Benchmark for (NH4)4P4S8·2H2O (Pbam)

Volume
- calculated, r2SCAN+rVV10: 12.97 Å³/atom
- expt.: 13.23 Å³/atom (diffraction)